Simulation summary

With GGA-PBEsol, we obtain for CaAg2PbSSe3 in P1, no. 1 an a of 5.916 Å, a b-axis lattice constant of 6.086 Å, a lattice parameter c of 6.406 Å, a mass density of 6.228 g/cm³, a nearest-neighbor distance averaged over all atoms of 2.584 Å and a minimum first-shell coordination distance d_min of Se of 2.545 Å.
With r2SCAN meta-GGA, we obtain for Al7As3Bi4 in R3m an a of 4.284 Å, a lattice parameter c of 73.77 Å, a mass density of 5.310 g/cm³ and a nearest-neighbor distance averaged over all atoms of 2.580 Å.
Calculations on Nb10Si6C in P-31m, no. 162 with r2SCAN meta-GGA yield an a of 7.563 Å, a lattice parameter c of 5.246 Å, a mass density of 7.090 g/cm³ and a nearest-neighbor distance averaged over all atoms of 2.465 Å.
With GGA-PBEsol, we obtain for Ti3VCrN5 in R3m, no. 160 (under biaxial strain of -1% in the (0001) plane) an a of 2.924 Å, a lattice parameter c of 35.74 Å, a mass density of 5.958 g/cm³, a nearest-neighbor distance averaged over all atoms of 2.058 Å, a minimum first-shell coordination distance d_min of Ti of 2.075 Å and a longest Ti–X distance (X = first-shell neighbor) of 2.091 Å.
With rVV10, we obtain for V2SnPt2Se10 in Cm, no. 8 an a of 22.57 Å, a b-axis lattice constant of 3.733 Å, a lattice parameter c of 8.550 Å, a mass density of 6.806 g/cm³, a nearest-neighbor distance averaged over all atoms of 2.549 Å and a conventional unit cell angle β of 108.5 deg.
With r2SCAN meta-GGA, we obtain for Ni2PdSn2 in P3m1, no. 156 (under biaxial strain of +1.5% in the (0001) plane) an a of 4.291 Å, a lattice parameter c of 5.224 Å, a mass density of 9.192 g/cm³, a nearest-neighbor distance averaged over all atoms of 2.551 Å, a minimum first-shell coordination distance d_min of Sn of 2.481 Å and a longest Sn–X distance (X = first-shell neighbor) of 2.891 Å.
Calculations on MnFeCo6Ga4 in I4/mmm, no. 139 with GGA-PBEsol yield an a of 4.029 Å, a lattice parameter c of 16.79 Å, a mass density of 9.060 g/cm³ and a nearest-neighbor distance averaged over all atoms of 2.445 Å.
Calculations on Ti6IrBi in Pm-3 (at 3 GPa) with r2SCAN meta-GGA yield an a of 5.100 Å, a mass density of 8.616 g/cm³, a nearest-neighbor distance averaged over all atoms of 2.505 Å, a minimum first-shell coordination distance d_min of Ir of 2.816 Å, a longest Ir–X distance (X = first-shell neighbor) of 2.816 Å and a volumetric strain of -1.988 %.
Calculations on Gd2TcGa in P63cm with PBE+U yield an a of 8.019 Å and a lattice parameter c of 9.798 Å.
With HSE06 hybrid DFT, we obtain for BeZn3S4 in P-43m, no. 215 an a of 5.280 Å, a mass density of 3.762 g/cm³ and a nearest-neighbor distance averaged over all atoms of 2.216 Å.
With r2SCAN meta-GGA, we obtain for NbCo2NiSi5 in P3m1, no. 156 an a of 3.827 Å, a lattice parameter c of 9.531 Å, a mass density of 5.629 g/cm³, a nearest-neighbor distance averaged over all atoms of 2.315 Å, a minimum first-shell coordination distance d_min of Si of 2.274 Å and a longest Si–X distance (X = first-shell neighbor) of 2.791 Å.
With r2SCAN meta-GGA, we obtain for IrPtRh4Ni2Al8 in Imm2, no. 44 (ε_[001] = -4.5%, uniaxial) an a of 6.367 Å, a b-axis lattice constant of 8.122 Å, a lattice parameter c of 8.119 Å, a mass density of 8.956 g/cm³, a nearest-neighbor distance averaged over all atoms of 2.548 Å and a minimum first-shell coordination distance d_min of Ir of 2.522 Å.
Experiment gives Cu2SiSe3 (Cc) a = 6.669, b = 11.797, c = 6.633 Å (single crystal, single-crystal X-ray diffraction, on the paper's own axes). Experiment gives unstrained Cu2SiSe3 (β, monoclinic, Cc) a density of 5.15 g/cm³. With r2SCAN meta-GGA, we obtain for Cu2SiSe3 in Cc, no. 9 (under biaxial strain of +4.5% in the (100) plane) an a of 6.553 Å, a b-axis lattice constant of 12.26 Å, a lattice parameter c of 6.980 Å, a mass density of 4.936 g/cm³, a nearest-neighbor distance averaged over all atoms of 2.352 Å and a minimum first-shell coordination distance d_min of Se of 2.264 Å.
When unstrained TaO2 (tetragonal, P42/mnm) is measured, a = 4.709, c = 3.065 Å and the density is 10 g/cm³ (298 K). With r2SCAN meta-GGA, we obtain for rutile TaO2 in P42/mnm (-2.4% biaxial strain in the (110) plane) an a of 4.936 Å, a lattice parameter c of 2.784 Å, a mass density of 10.43 g/cm³, a nearest-neighbor distance averaged over all atoms of 1.977 Å, a minimum first-shell coordination distance d_min of O of 1.949 Å and a longest O–X distance (X = first-shell neighbor) of 2.077 Å.
With r2SCAN+rVV10, we obtain for Fe2OTeCl2 in Pmmn (at 1 GPa) an a of 3.355 Å, a b-axis lattice constant of 4.805 Å, a lattice parameter c of 14.03 Å, a mass density of 4.792 g/cm³, a nearest-neighbor distance averaged over all atoms of 2.295 Å and a mean bond length between the Fe site and its 2 nearest neighbours of 2.091 Å.
Calculations on ordered BaGeAs0.5P1.5 in C2, no. 5 with HSE06 hybrid DFT yield an a of 10.77 Å, a b-axis lattice constant of 7.217 Å, a lattice parameter c of 7.274 Å, a mass density of 4.612 g/cm³, a nearest-neighbor distance averaged over all atoms of 2.560 Å and a conventional unit cell angle β of 131.5 deg.
With HSE06 hybrid DFT, we obtain for Ba2Sc2O5 in Pbam, no. 55 an a of 5.971 Å, a b-axis lattice constant of 11.82 Å, a lattice parameter c of 3.986 Å, a mass density of 5.251 g/cm³, a nearest-neighbor distance averaged over all atoms of 2.164 Å and a longest Ba–X distance (X = first-shell neighbor) of 2.962 Å.
With r2SCAN meta-GGA, we obtain for NaLaTi2O6 in P4/mmm an a of 3.866 Å, a lattice parameter c of 7.827 Å, a mass density of 5.019 g/cm³, a nearest-neighbor distance averaged over all atoms of 2.084 Å, a minimum first-shell coordination distance d_min of La of 2.662 Å and a longest La–X distance (X = first-shell neighbor) of 2.734 Å.
With HSE06 hybrid DFT, we obtain for Ba2Bi2O5 in Ima2, no. 46 (under biaxial strain of -1.5% in the (001) plane) an a of 15.77 Å, a b-axis lattice constant of 6.481 Å, a lattice parameter c of 6.840 Å, a mass density of 7.341 g/cm³, a nearest-neighbor distance averaged over all atoms of 2.192 Å and a minimum first-shell coordination distance d_min of Bi of 2.040 Å.
When SnO (P4/nmm) is measured, a = 3.796 Å (litharge type (B10)) and the density is 6.45 g/cm³ (tetragonal, 298 K). With r2SCAN+D3(BJ), we obtain for α-tin(II) oxide an a of 3.795 Å, a lattice parameter c of 4.786 Å, a mass density of 6.489 g/cm³, a nearest-neighbor distance averaged over all atoms of 2.217 Å, a minimum first-shell coordination distance d_min of O of 2.217 Å and a longest O–X distance (X = first-shell neighbor) of 2.217 Å.
In the lab, unstrained ZrS2 (P-3m1) shows a density of 3.78 g/cm³. Calculations on ZrS2 in P63mc (+1% biaxial strain in the (0001) plane) with HSE06+D3 yield an a of 3.699 Å, a lattice parameter c of 12.07 Å, a mass density of 3.606 g/cm³, a nearest-neighbor distance averaged over all atoms of 2.564 Å, a minimum first-shell coordination distance d_min of Zr of 2.564 Å and a longest Zr–X distance (X = first-shell neighbor) of 2.564 Å.
Experiment gives Mn2N (phase not stated) a density of 6.51 g/cm³ (X-ray). Calculations on Mn2N in P-31m (spins up-up-down) with GGA-PBEsol yield an a of 4.671 Å, a lattice parameter c of 4.403 Å, a mass density of 7.420 g/cm³ and a nearest-neighbor distance averaged over all atoms of 1.898 Å.
Calculations on ordered Mg0.25Cd0.25Zn0.5S in I-42m, no. 121 with HSE06 hybrid DFT yield an a of 5.575 Å, a lattice parameter c of 11.28 Å, a mass density of 3.748 g/cm³, a nearest-neighbor distance averaged over all atoms of 2.396 Å, a minimum first-shell coordination distance d_min of S of 2.367 Å and a longest S–X distance (X = first-shell neighbor) of 2.532 Å.
Calculations on Ti2VMoS8 in Pmm2, no. 25 with r2SCAN+rVV10 yield an a of 3.253 Å, a b-axis lattice constant of 12.12 Å, a lattice parameter c of 5.648 Å, a mass density of 3.722 g/cm³ and a nearest-neighbor distance averaged over all atoms of 2.397 Å.